DFT results

## CdN₂Si in I4̄m2
DFT-HSE06 results
remark: doubtful
calculated direct band gap: 1.722 eV

## CGa₂Mo₂ in P6₃/mmc
BEEF-vdW results
volume: 14.8 Å³ per atom

## Si₃Sn in Cm, +3% biaxial strain in (001), no Poisson relaxation
r²SCANh results
calculated band gap: 1.01 eV

## AsOsPd in F4̄3m
PBEsol+SOC results
heat of formation: 0.16 eV atom⁻¹

## Au₄Ba₂GaIn₂Zn in C222, (001)-plane biaxial strain: +2%
BEEF-vdW results
E_strained − E_unstrained: 2.428 meV per atom
mean biaxial stress (tension positive): 0.889 GPa

## InAu2Sb in R-3m
optB86b-vdW results
volume: 22.9 Å³ per atom

## SrCaCd2Sn2 in P3m1
PET-OMAD-S (machine-learned potential) results
G_Hill: 30.40 GPa
VRH-averaged elastic modulus E: 74.24 GPa
elastic tensor component C11: 91.88 GPa
elastic tensor component C12: 39.22 GPa
elastic tensor component C13: 20.17 GPa
elastic tensor component C33: 66.76 GPa

## Co₂Cu₂NiPt in P4/mmm
PBEsol+DMFT results
largest screened d-shell local moment in the paramagnetic phase: 1.481 Bohr magnetons
instantaneous d-shell moment (maximum over sites): 1.824 Bohr magnetons
quasiparticle mass enhancement factor m*/mb: 4.590

## TaNb5Ru2 in I4/mmm
DFT-HSE06 results
density of electronic states g(E) within roughly 0.2 eV on either side of the Fermi level: 0.424 states/eV per atom

## MoO₄Sr in Cmcm
DFT-PBEsol results
elastic Debye temperature θD: 271.6 K
observed: MoO4Sr (I41/a): Debye temperature 373 K (calorimetric, relaxation calorimetry)

## NbTi2C2N in P3m1
MACE-MPA-0 (machine-learned potential) results
elastic tensor component C44: 205.3 GPa
ν_VRH: 0.237
longitudinal sound speed in the polycrystalline material: 9.370 km/s
transverse wave speed cT in a polycrystalline solid: 5.499 km/s
elastic Debye temperature θD: 831.7 K

## CdZn5Te6 in P3m1
DFT-HSE06 results
calculated direct band gap: 1.880 eV

## AuCa₂CuGa in Cm
DFT-HSE06 results
density of electronic states g(E) within roughly 0.4 eV on either side of the Fermi level: 0.376 states/eV per atom
largest normal-mode wavenumber at the simulation cell's Brillouin-zone center: 202.0 1/cm

## Ni₃Sb in P6₃/mmc
DFT-r2SCAN results
density of electronic states g(E) within roughly 0.4 eV on either side of the Fermi level: 0.760 states/eV per atom
largest normal-mode wavenumber at the simulation cell's Brillouin-zone center: 259.5 1/cm

## Pt₂ScSn in I4/mmm
AM05 results
heat of formation: -0.90 eV atom⁻¹

## OVZr₃ in Pm3̄m
PET-OMat-S (machine-learned potential) results
G_Hill: 39.68 GPa
VRH-averaged elastic modulus E: 106.8 GPa
elastic tensor component C11: 159.1 GPa
elastic tensor component C12: 93.07 GPa
elastic tensor component C44: 44.87 GPa
ν_VRH: 0.345

## BeBrCl₃Cu₂ in Cm, -2.4% biaxial strain in (010), no Poisson relaxation
DFT-HSE06 results
calculated direct band gap: 3.940 eV
E_strained − E_unstrained: 5.596 meV per atom
mean biaxial stress (tension positive): -1.753 GPa

## BaAlAuGa2 in Imm2
DFT-HSE06 results
calculated band gap: 0.00 eV

## Bi₂S₄Sr in R3̄m
r²SCAN+rVV10+SOC results
volume: 26.5 Å³ per atom

## FH₂MgRb in P4/mmm
PBEsol+D3(BJ)-ATM results
calculated band gap: 2.66 eV

## NiRhAl2 in P3m1
DFT-HSE06 results
calculated band gap: 0.00 eV

## GaHfPtRh in I4̄m2
optB86b-vdW results
heat of formation: -0.92 eV atom⁻¹

## Pb₃Se₅TeZn₃ in P3m1
TASK results
hole effective mass mh* harmonically averaged over directions: 0.589 mₑ

## alpha-IrV, -2.4% strain applied along the [010] axis
DFT-HSE06 results
volume: 13.3 Å³ per atom
observed: unstrained IrV (Cmmm): volume 13.67 Å³/atom (diffraction)

## Ag₂CdGeSe₂Te₂ in C2, (100)-plane biaxial strain: -0.75%
DFT-r2SCAN results
remark: without LO-TO splitting
top zone-centre optical mode: 255 1/cm

## Cu₂ScZn in Fm3̄m
HISS results
density of electronic states g(E) within roughly 0.2 eV on either side of the Fermi level: 0.461 states/eV per atom
Fermi velocity averaged over the Fermi surface: 6.510 10⁵ m/s

## Sc2Ni2Si in Immm, -2.25% biaxial strain in the (001) plane
PBEsol+DMFT results
largest screened d-shell local moment in the paramagnetic phase: 0.038 Bohr magnetons
instantaneous d-shell moment (maximum over sites): 0.990 Bohr magnetons
quasiparticle mass enhancement factor m*/mb: 1.056

## I₆InNa₂Y in R3
DFT-PBEsol results
heat of formation: -1.32 eV atom⁻¹

## AlBa₂O₆Ta in Fm3̄m
PET-OMAD-S+D3(BJ) (machine-learned potential) results
remark: without LO-TO splitting
top zone-centre optical mode: 791 1/cm

## AgNi2InSb in P3m1, on the lattice of CoNi2InSb
DFT-r2SCAN results
mean distance to the closest neighbouring atom: 2.512 angstrom
average distance from the Ag site to its 11 nearest neighbors: 2.760 angstrom

## AgGa₂LiSe₄ in I4̄2m, at the lattice parameters of LiAgGa₂S₄
DFT-PBEsol results
remark: without LO-TO splitting
top zone-centre optical mode: 536 1/cm

## Cd₂O₄Rb₂Sr in C2/m
r²SCAN+D3(BJ) results
me*: 0.43 mₑ